{"formula": "tetragonal PtSe", "sg": "P4₂/m", "case": "temperature: 300", "xc": "Boltzmann equation in PET-MAD, on a structure that the potential relaxed and DFT didn't", "off-diagonal fraction κOD/κL at 300 K (phonon Boltzmann transport, MLFF) [%]": 0.58, "τ_4ph⁻¹/τ_tot⁻¹ for heat-carrying phonons at T = 300 K (machine-learned potential, Boltzmann equation) [%]": 8.2, "phonon MFP at 50% of cumulative κL at 300 K from the Boltzmann transport equation with an MLIP [nm]": 222.9, "κL along a at 300 K (MLIP, BTE) [W/(m K)]": 21.95, "κph,b (300 K, MLIP + BTE) [W/(m K)]": 21.95, "κph ∥ c (300 K, BTE, ML potential) [W/(m K)]": 18.27}
{"formula": "monoclinic CsGe", "sg": "C2/c", "case": "temperature: 300", "xc": "Boltzmann equation in PET-MAD, on a structure that the potential relaxed and DFT didn't", "off-diagonal fraction κOD/κL at 300 K (phonon Boltzmann transport, MLFF) [%]": 42.34, "τ_4ph⁻¹/τ_tot⁻¹ for heat-carrying phonons at T = 300 K (machine-learned potential, Boltzmann equation) [%]": 18.5, "phonon MFP at 50% of cumulative κL at 300 K from the Boltzmann transport equation with an MLIP [nm]": 5.3, "κL along a at 300 K (MLIP, BTE) [W/(m K)]": 0.24, "κph,b (300 K, MLIP + BTE) [W/(m K)]": 0.22, "κph ∥ c (300 K, BTE, ML potential) [W/(m K)]": 0.23}
{"formula": "cubic Tl₄Al₃Ge₃O₁₂Cl", "sg": "P4̄3n", "case": "temperature: 300", "xc": "Boltzmann equation in PET-MAD, on a structure that the potential relaxed and DFT didn't", "off-diagonal fraction κOD/κL at 300 K (phonon Boltzmann transport, MLFF) [%]": 44.04, "τ_4ph⁻¹/τ_tot⁻¹ for heat-carrying phonons at T = 300 K (machine-learned potential, Boltzmann equation) [%]": 12.7, "phonon MFP at 50% of cumulative κL at 300 K from the Boltzmann transport equation with an MLIP [nm]": 4.0, "κL along a at 300 K (MLIP, BTE) [W/(m K)]": 0.99, "κph,b (300 K, MLIP + BTE) [W/(m K)]": 0.99, "κph ∥ c (300 K, BTE, ML potential) [W/(m K)]": 0.99}
{"formula": "GeW24O50", "sg": "P3", "case": "temperature: 300, grain: 50", "xc": "Boltzmann equation in PET-MAD, on a structure that the potential relaxed and DFT didn't", "off-diagonal fraction κOD/κL at 300 K (phonon Boltzmann transport, MLFF) [%]": 3.72, "τ_4ph⁻¹/τ_tot⁻¹ for heat-carrying phonons at T = 300 K (machine-learned potential, Boltzmann equation) [%]": 1.2, "phonon MFP at 50% of cumulative κL at 300 K from the Boltzmann transport equation with an MLIP [nm]": 177.0, "κL along a at 300 K (MLIP, BTE) [W/(m K)]": 12.55, "κph,b (300 K, MLIP + BTE) [W/(m K)]": 12.55, "κph ∥ c (300 K, BTE, ML potential) [W/(m K)]": 17.54}
{"formula": "cubic TiPdGe", "sg": "F4̄3m", "case": "temperature: 300", "xc": "Boltzmann equation in PET-MAD, on a structure that the potential relaxed and DFT didn't", "off-diagonal fraction κOD/κL at 300 K (phonon Boltzmann transport, MLFF) [%]": 1.00, "τ_4ph⁻¹/τ_tot⁻¹ for heat-carrying phonons at T = 300 K (machine-learned potential, Boltzmann equation) [%]": 4.0, "phonon MFP at 50% of cumulative κL at 300 K from the Boltzmann transport equation with an MLIP [nm]": 90.3, "κL along a at 300 K (MLIP, BTE) [W/(m K)]": 21.70, "κph,b (300 K, MLIP + BTE) [W/(m K)]": 21.70, "κph ∥ c (300 K, BTE, ML potential) [W/(m K)]": 21.70}
{"formula": "tetragonal MgIn₂GeN₄", "sg": "I4̄2m", "case": "temperature: 300, grain: 20", "xc": "Boltzmann equation in PET-MAD, on a structure that the potential relaxed and DFT didn't", "off-diagonal fraction κOD/κL at 300 K (phonon Boltzmann transport, MLFF) [%]": 0.00, "τ_4ph⁻¹/τ_tot⁻¹ for heat-carrying phonons at T = 300 K (machine-learned potential, Boltzmann equation) [%]": 4.0, "phonon MFP at 50% of cumulative κL at 300 K from the Boltzmann transport equation with an MLIP [nm]": 251.8, "κL along a at 300 K (MLIP, BTE) [W/(m K)]": 60.43, "κph,b (300 K, MLIP + BTE) [W/(m K)]": 60.43, "κph ∥ c (300 K, BTE, ML potential) [W/(m K)]": 53.91}
{"formula": "Be4SeS3", "sg": "P-43m", "case": "temperature: 300", "xc": "Boltzmann equation in PET-MAD, on a structure that the potential relaxed and DFT didn't", "off-diagonal fraction κOD/κL at 300 K (phonon Boltzmann transport, MLFF) [%]": 0.62, "τ_4ph⁻¹/τ_tot⁻¹ for heat-carrying phonons at T = 300 K (machine-learned potential, Boltzmann equation) [%]": 4.0, "phonon MFP at 50% of cumulative κL at 300 K from the Boltzmann transport equation with an MLIP [nm]": 180.5, "κL along a at 300 K (MLIP, BTE) [W/(m K)]": 68.92, "κph,b (300 K, MLIP + BTE) [W/(m K)]": 68.92, "κph ∥ c (300 K, BTE, ML potential) [W/(m K)]": 68.92}
{"formula": "monoclinic CaCo₂O₄", "sg": "P2₁/m", "case": "temperature: 300", "xc": "Boltzmann equation in PET-MAD, on a structure that the potential relaxed and DFT didn't", "off-diagonal fraction κOD/κL at 300 K (phonon Boltzmann transport, MLFF) [%]": 1.19, "τ_4ph⁻¹/τ_tot⁻¹ for heat-carrying phonons at T = 300 K (machine-learned potential, Boltzmann equation) [%]": 3.7, "phonon MFP at 50% of cumulative κL at 300 K from the Boltzmann transport equation with an MLIP [nm]": 43.3, "κL along a at 300 K (MLIP, BTE) [W/(m K)]": 34.75, "κph,b (300 K, MLIP + BTE) [W/(m K)]": 32.18, "κph ∥ c (300 K, BTE, ML potential) [W/(m K)]": 14.43}
{"formula": "rhombohedral KScGa₂O₂N₂", "sg": "R3̄m", "case": "temperature: 300", "xc": "Boltzmann equation in PET-MAD, on a structure that the potential relaxed and DFT didn't", "off-diagonal fraction κOD/κL at 300 K (phonon Boltzmann transport, MLFF) [%]": 1.15, "τ_4ph⁻¹/τ_tot⁻¹ for heat-carrying phonons at T = 300 K (machine-learned potential, Boltzmann equation) [%]": 7.4, "phonon MFP at 50% of cumulative κL at 300 K from the Boltzmann transport equation with an MLIP [nm]": 32.2, "κL along a at 300 K (MLIP, BTE) [W/(m K)]": 24.89, "κph,b (300 K, MLIP + BTE) [W/(m K)]": 24.89, "κph ∥ c (300 K, BTE, ML potential) [W/(m K)]": 6.64}
{"formula": "trigonal MgAl₂Te₄", "sg": "P3̄m1", "case": "temperature: 300", "xc": "Boltzmann equation in PET-OMAD, on a structure that the potential relaxed and DFT didn't", "off-diagonal fraction κOD/κL at 300 K (phonon Boltzmann transport, MLFF) [%]": 1.58, "τ_4ph⁻¹/τ_tot⁻¹ for heat-carrying phonons at T = 300 K (machine-learned potential, Boltzmann equation) [%]": 9.4, "phonon MFP at 50% of cumulative κL at 300 K from the Boltzmann transport equation with an MLIP [nm]": 31.7, "κL along a at 300 K (MLIP, BTE) [W/(m K)]": 5.87, "κph,b (300 K, MLIP + BTE) [W/(m K)]": 5.87, "κph ∥ c (300 K, BTE, ML potential) [W/(m K)]": 0.57}
{"formula": "orthorhombic CsCdZnSnP₃", "sg": "Ama2", "case": "temperature: 300", "xc": "Boltzmann equation in PET-MAD, on a structure that the potential relaxed and DFT didn't", "off-diagonal fraction κOD/κL at 300 K (phonon Boltzmann transport, MLFF) [%]": 3.08, "τ_4ph⁻¹/τ_tot⁻¹ for heat-carrying phonons at T = 300 K (machine-learned potential, Boltzmann equation) [%]": 22.2, "phonon MFP at 50% of cumulative κL at 300 K from the Boltzmann transport equation with an MLIP [nm]": 95.9, "κL along a at 300 K (MLIP, BTE) [W/(m K)]": 3.61, "κph,b (300 K, MLIP + BTE) [W/(m K)]": 4.34, "κph ∥ c (300 K, BTE, ML potential) [W/(m K)]": 4.39}
{"formula": "monoclinic KTlGa₂Te₃", "sg": "P2/m", "case": "temperature: 300", "xc": "Boltzmann equation in PET-MAD, on a structure that the potential relaxed and DFT didn't", "off-diagonal fraction κOD/κL at 300 K (phonon Boltzmann transport, MLFF) [%]": 57.79, "τ_4ph⁻¹/τ_tot⁻¹ for heat-carrying phonons at T = 300 K (machine-learned potential, Boltzmann equation) [%]": 19.6, "phonon MFP at 50% of cumulative κL at 300 K from the Boltzmann transport equation with an MLIP [nm]": 1.7, "κL along a at 300 K (MLIP, BTE) [W/(m K)]": 0.28, "κph,b (300 K, MLIP + BTE) [W/(m K)]": 0.19, "κph ∥ c (300 K, BTE, ML potential) [W/(m K)]": 0.23}
{"formula": "Rb2CuOsO6", "sg": "I4/m", "case": "temperature: 300", "xc": "Boltzmann equation in PET-MAD, on a structure that the potential relaxed and DFT didn't", "off-diagonal fraction κOD/κL at 300 K (phonon Boltzmann transport, MLFF) [%]": 19.39, "τ_4ph⁻¹/τ_tot⁻¹ for heat-carrying phonons at T = 300 K (machine-learned potential, Boltzmann equation) [%]": 14.8, "phonon MFP at 50% of cumulative κL at 300 K from the Boltzmann transport equation with an MLIP [nm]": 4.8, "κL along a at 300 K (MLIP, BTE) [W/(m K)]": 1.98, "κph,b (300 K, MLIP + BTE) [W/(m K)]": 1.98, "κph ∥ c (300 K, BTE, ML potential) [W/(m K)]": 0.74}
{"formula": "MgBeSi2As4", "sg": "I-42m", "case": "temperature: 300", "xc": "Boltzmann equation in PET-MAD, on a structure that the potential relaxed and DFT didn't", "off-diagonal fraction κOD/κL at 300 K (phonon Boltzmann transport, MLFF) [%]": 0.27, "τ_4ph⁻¹/τ_tot⁻¹ for heat-carrying phonons at T = 300 K (machine-learned potential, Boltzmann equation) [%]": 12.2, "phonon MFP at 50% of cumulative κL at 300 K from the Boltzmann transport equation with an MLIP [nm]": 309.5, "κL along a at 300 K (MLIP, BTE) [W/(m K)]": 47.77, "κph,b (300 K, MLIP + BTE) [W/(m K)]": 47.77, "κph ∥ c (300 K, BTE, ML potential) [W/(m K)]": 36.44}
{"formula": "orthorhombic TiTaIrPtSi₂", "sg": "Pmm2", "case": "temperature: 300", "xc": "Boltzmann equation in PET-MAD, on a structure that the potential relaxed and DFT didn't", "off-diagonal fraction κOD/κL at 300 K (phonon Boltzmann transport, MLFF) [%]": 0.17, "τ_4ph⁻¹/τ_tot⁻¹ for heat-carrying phonons at T = 300 K (machine-learned potential, Boltzmann equation) [%]": 3.1, "phonon MFP at 50% of cumulative κL at 300 K from the Boltzmann transport equation with an MLIP [nm]": 206.5, "κL along a at 300 K (MLIP, BTE) [W/(m K)]": 35.22, "κph,b (300 K, MLIP + BTE) [W/(m K)]": 33.78, "κph ∥ c (300 K, BTE, ML potential) [W/(m K)]": 30.75}
{"formula": "trigonal NaYMg₄Se₆", "sg": "P3̄m1", "case": "temperature: 300", "xc": "Boltzmann equation in PET-MAD, on a structure that the potential relaxed and DFT didn't", "off-diagonal fraction κOD/κL at 300 K (phonon Boltzmann transport, MLFF) [%]": 2.00, "τ_4ph⁻¹/τ_tot⁻¹ for heat-carrying phonons at T = 300 K (machine-learned potential, Boltzmann equation) [%]": 13.0, "phonon MFP at 50% of cumulative κL at 300 K from the Boltzmann transport equation with an MLIP [nm]": 29.4, "κL along a at 300 K (MLIP, BTE) [W/(m K)]": 7.88, "κph,b (300 K, MLIP + BTE) [W/(m K)]": 7.88, "κph ∥ c (300 K, BTE, ML potential) [W/(m K)]": 2.49}
{"formula": "orthorhombic PbP₂N₄", "sg": "Pna2₁", "case": "temperature: 300", "xc": "Boltzmann equation in PET-MAD, on a structure that the potential relaxed and DFT didn't", "off-diagonal fraction κOD/κL at 300 K (phonon Boltzmann transport, MLFF) [%]": 7.09, "τ_4ph⁻¹/τ_tot⁻¹ for heat-carrying phonons at T = 300 K (machine-learned potential, Boltzmann equation) [%]": 3.8, "phonon MFP at 50% of cumulative κL at 300 K from the Boltzmann transport equation with an MLIP [nm]": 39.7, "κL along a at 300 K (MLIP, BTE) [W/(m K)]": 5.02, "κph,b (300 K, MLIP + BTE) [W/(m K)]": 5.05, "κph ∥ c (300 K, BTE, ML potential) [W/(m K)]": 5.86}
{"formula": "monoclinic Co₃Mn₅O₉", "sg": "P2₁", "case": "temperature: 300", "xc": "Boltzmann equation in PET-OMat, on a structure that the potential relaxed and DFT didn't", "off-diagonal fraction κOD/κL at 300 K (phonon Boltzmann transport, MLFF) [%]": 18.33, "τ_4ph⁻¹/τ_tot⁻¹ for heat-carrying phonons at T = 300 K (machine-learned potential, Boltzmann equation) [%]": 9.6, "phonon MFP at 50% of cumulative κL at 300 K from the Boltzmann transport equation with an MLIP [nm]": 23.1, "κL along a at 300 K (MLIP, BTE) [W/(m K)]": 2.64, "κph,b (300 K, MLIP + BTE) [W/(m K)]": 3.25, "κph ∥ c (300 K, BTE, ML potential) [W/(m K)]": 3.13}
{"formula": "calcite-type GaBO₃", "case": "temperature: 300, grain: 20", "xc": "Boltzmann equation in PET-MAD, on a structure that the potential relaxed and DFT didn't", "off-diagonal fraction κOD/κL at 300 K (phonon Boltzmann transport, MLFF) [%]": 2.47, "τ_4ph⁻¹/τ_tot⁻¹ for heat-carrying phonons at T = 300 K (machine-learned potential, Boltzmann equation) [%]": 3.4, "phonon MFP at 50% of cumulative κL at 300 K from the Boltzmann transport equation with an MLIP [nm]": 29.8, "κL along a at 300 K (MLIP, BTE) [W/(m K)]": 14.92, "κph,b (300 K, MLIP + BTE) [W/(m K)]": 14.92, "κph ∥ c (300 K, BTE, ML potential) [W/(m K)]": 16.15}
{"formula": "trigonal CsAu₃S₂", "sg": "P3̄m1", "case": "temperature: 300", "xc": "Boltzmann equation in PET-MAD, on a structure that the potential relaxed and DFT didn't", "off-diagonal fraction κOD/κL at 300 K (phonon Boltzmann transport, MLFF) [%]": 25.31, "τ_4ph⁻¹/τ_tot⁻¹ for heat-carrying phonons at T = 300 K (machine-learned potential, Boltzmann equation) [%]": 30.2, "phonon MFP at 50% of cumulative κL at 300 K from the Boltzmann transport equation with an MLIP [nm]": 3.0, "κL along a at 300 K (MLIP, BTE) [W/(m K)]": 0.48, "κph,b (300 K, MLIP + BTE) [W/(m K)]": 0.48, "κph ∥ c (300 K, BTE, ML potential) [W/(m K)]": 0.22}
{"formula": "tetragonal HgGa₂GeAs₄", "sg": "I4̄2m", "case": "temperature: 300, grain: 50", "xc": "Boltzmann equation in PET-MAD, on a structure that the potential relaxed and DFT didn't", "off-diagonal fraction κOD/κL at 300 K (phonon Boltzmann transport, MLFF) [%]": 1.27, "τ_4ph⁻¹/τ_tot⁻¹ for heat-carrying phonons at T = 300 K (machine-learned potential, Boltzmann equation) [%]": 14.0, "phonon MFP at 50% of cumulative κL at 300 K from the Boltzmann transport equation with an MLIP [nm]": 77.8, "κL along a at 300 K (MLIP, BTE) [W/(m K)]": 7.42, "κph,b (300 K, MLIP + BTE) [W/(m K)]": 7.42, "κph ∥ c (300 K, BTE, ML potential) [W/(m K)]": 6.54}
{"formula": "cubic Pb₂LaAl₃O₈", "sg": "Pn3̄m", "case": "temperature: 300", "xc": "Boltzmann equation in PET-MAD, on a structure that the potential relaxed and DFT didn't", "off-diagonal fraction κOD/κL at 300 K (phonon Boltzmann transport, MLFF) [%]": 36.00, "τ_4ph⁻¹/τ_tot⁻¹ for heat-carrying phonons at T = 300 K (machine-learned potential, Boltzmann equation) [%]": 6.0, "phonon MFP at 50% of cumulative κL at 300 K from the Boltzmann transport equation with an MLIP [nm]": 10.8, "κL along a at 300 K (MLIP, BTE) [W/(m K)]": 2.16, "κph,b (300 K, MLIP + BTE) [W/(m K)]": 2.16, "κph ∥ c (300 K, BTE, ML potential) [W/(m K)]": 2.16}
{"formula": "Ag2Pb2Hg2O5", "sg": "Pnna", "case": "temperature: 300", "xc": "Boltzmann equation in PET-MAD, on a structure that the potential relaxed and DFT didn't", "off-diagonal fraction κOD/κL at 300 K (phonon Boltzmann transport, MLFF) [%]": 24.62, "τ_4ph⁻¹/τ_tot⁻¹ for heat-carrying phonons at T = 300 K (machine-learned potential, Boltzmann equation) [%]": 7.8, "phonon MFP at 50% of cumulative κL at 300 K from the Boltzmann transport equation with an MLIP [nm]": 12.5, "κL along a at 300 K (MLIP, BTE) [W/(m K)]": 1.06, "κph,b (300 K, MLIP + BTE) [W/(m K)]": 1.08, "κph ∥ c (300 K, BTE, ML potential) [W/(m K)]": 0.55}
{"formula": "orthorhombic NiPtS₂", "sg": "Pmmm", "case": "temperature: 300", "xc": "Boltzmann equation in PET-MAD, on a structure that the potential relaxed and DFT didn't", "off-diagonal fraction κOD/κL at 300 K (phonon Boltzmann transport, MLFF) [%]": 0.09, "τ_4ph⁻¹/τ_tot⁻¹ for heat-carrying phonons at T = 300 K (machine-learned potential, Boltzmann equation) [%]": 8.0, "phonon MFP at 50% of cumulative κL at 300 K from the Boltzmann transport equation with an MLIP [nm]": 129.8, "κL along a at 300 K (MLIP, BTE) [W/(m K)]": 42.48, "κph,b (300 K, MLIP + BTE) [W/(m K)]": 58.27, "κph ∥ c (300 K, BTE, ML potential) [W/(m K)]": 33.96}
{"formula": "cubic Sc₃AsSe₃", "sg": "I4₁32", "case": "temperature: 300", "xc": "Boltzmann equation in PET-MAD, on a structure that the potential relaxed and DFT didn't", "off-diagonal fraction κOD/κL at 300 K (phonon Boltzmann transport, MLFF) [%]": 8.78, "τ_4ph⁻¹/τ_tot⁻¹ for heat-carrying phonons at T = 300 K (machine-learned potential, Boltzmann equation) [%]": 4.6, "phonon MFP at 50% of cumulative κL at 300 K from the Boltzmann transport equation with an MLIP [nm]": 69.6, "κL along a at 300 K (MLIP, BTE) [W/(m K)]": 5.16, "κph,b (300 K, MLIP + BTE) [W/(m K)]": 5.16, "κph ∥ c (300 K, BTE, ML potential) [W/(m K)]": 5.16}
{"formula": "MgZr7O15", "sg": "Cc", "case": "temperature: 300", "xc": "Boltzmann equation in PET-MAD, on a structure that the potential relaxed and DFT didn't", "off-diagonal fraction κOD/κL at 300 K (phonon Boltzmann transport, MLFF) [%]": 51.24, "τ_4ph⁻¹/τ_tot⁻¹ for heat-carrying phonons at T = 300 K (machine-learned potential, Boltzmann equation) [%]": 7.9, "phonon MFP at 50% of cumulative κL at 300 K from the Boltzmann transport equation with an MLIP [nm]": 17.7, "κL along a at 300 K (MLIP, BTE) [W/(m K)]": 2.14, "κph,b (300 K, MLIP + BTE) [W/(m K)]": 2.32, "κph ∥ c (300 K, BTE, ML potential) [W/(m K)]": 2.02}
{"formula": "monoclinic Ga₃AsS₃", "sg": "Cm", "case": "temperature: 300", "xc": "Boltzmann equation in PET-MAD, on a structure that the potential relaxed and DFT didn't", "off-diagonal fraction κOD/κL at 300 K (phonon Boltzmann transport, MLFF) [%]": 0.39, "τ_4ph⁻¹/τ_tot⁻¹ for heat-carrying phonons at T = 300 K (machine-learned potential, Boltzmann equation) [%]": 9.8, "phonon MFP at 50% of cumulative κL at 300 K from the Boltzmann transport equation with an MLIP [nm]": 107.5, "κL along a at 300 K (MLIP, BTE) [W/(m K)]": 12.49, "κph,b (300 K, MLIP + BTE) [W/(m K)]": 16.28, "κph ∥ c (300 K, BTE, ML potential) [W/(m K)]": 8.82}
{"formula": "LuAsO4", "sg": "I41/amd", "case": "temperature: 300", "xc": "Boltzmann equation in PET-MAD, on a structure that the potential relaxed and DFT didn't", "off-diagonal fraction κOD/κL at 300 K (phonon Boltzmann transport, MLFF) [%]": 2.95, "τ_4ph⁻¹/τ_tot⁻¹ for heat-carrying phonons at T = 300 K (machine-learned potential, Boltzmann equation) [%]": 5.1, "phonon MFP at 50% of cumulative κL at 300 K from the Boltzmann transport equation with an MLIP [nm]": 46.4, "κL along a at 300 K (MLIP, BTE) [W/(m K)]": 8.17, "κph,b (300 K, MLIP + BTE) [W/(m K)]": 8.17, "κph ∥ c (300 K, BTE, ML potential) [W/(m K)]": 12.11}
{"formula": "orthorhombic OsAs₂", "sg": "Pnnm", "case": "temperature: 300", "xc": "Boltzmann equation in PET-MAD, on a structure that the potential relaxed and DFT didn't", "off-diagonal fraction κOD/κL at 300 K (phonon Boltzmann transport, MLFF) [%]": 0.23, "τ_4ph⁻¹/τ_tot⁻¹ for heat-carrying phonons at T = 300 K (machine-learned potential, Boltzmann equation) [%]": 6.4, "phonon MFP at 50% of cumulative κL at 300 K from the Boltzmann transport equation with an MLIP [nm]": 66.4, "κL along a at 300 K (MLIP, BTE) [W/(m K)]": 27.23, "κph,b (300 K, MLIP + BTE) [W/(m K)]": 33.36, "κph ∥ c (300 K, BTE, ML potential) [W/(m K)]": 32.39}
{"formula": "tetragonal InN", "sg": "P4₂/mnm", "case": "temperature: 300", "xc": "Boltzmann equation in PET-MAD, on a structure that the potential relaxed and DFT didn't", "off-diagonal fraction κOD/κL at 300 K (phonon Boltzmann transport, MLFF) [%]": 0.11, "τ_4ph⁻¹/τ_tot⁻¹ for heat-carrying phonons at T = 300 K (machine-learned potential, Boltzmann equation) [%]": 6.5, "phonon MFP at 50% of cumulative κL at 300 K from the Boltzmann transport equation with an MLIP [nm]": 271.3, "κL along a at 300 K (MLIP, BTE) [W/(m K)]": 55.96, "κph,b (300 K, MLIP + BTE) [W/(m K)]": 55.96, "κph ∥ c (300 K, BTE, ML potential) [W/(m K)]": 74.45, "experiment": "InN (P63mc): thermal conductivity 120 W/(m K) (295 K)"}
{"formula": "trigonal SrSb₂O₆", "sg": "P3̄1m", "case": "temperature: 300", "xc": "Boltzmann equation in PET-MAD, on a structure that the potential relaxed and DFT didn't", "off-diagonal fraction κOD/κL at 300 K (phonon Boltzmann transport, MLFF) [%]": 2.43, "τ_4ph⁻¹/τ_tot⁻¹ for heat-carrying phonons at T = 300 K (machine-learned potential, Boltzmann equation) [%]": 4.4, "phonon MFP at 50% of cumulative κL at 300 K from the Boltzmann transport equation with an MLIP [nm]": 37.8, "κL along a at 300 K (MLIP, BTE) [W/(m K)]": 13.53, "κph,b (300 K, MLIP + BTE) [W/(m K)]": 13.53, "κph ∥ c (300 K, BTE, ML potential) [W/(m K)]": 4.93}
{"formula": "orthorhombic BaThTe₃", "sg": "Cmcm", "case": "temperature: 300", "xc": "Boltzmann equation in PET-MAD, on a structure that the potential relaxed and DFT didn't", "off-diagonal fraction κOD/κL at 300 K (phonon Boltzmann transport, MLFF) [%]": 5.00, "τ_4ph⁻¹/τ_tot⁻¹ for heat-carrying phonons at T = 300 K (machine-learned potential, Boltzmann equation) [%]": 12.0, "phonon MFP at 50% of cumulative κL at 300 K from the Boltzmann transport equation with an MLIP [nm]": 14.9, "κL along a at 300 K (MLIP, BTE) [W/(m K)]": 2.39, "κph,b (300 K, MLIP + BTE) [W/(m K)]": 0.92, "κph ∥ c (300 K, BTE, ML potential) [W/(m K)]": 1.96}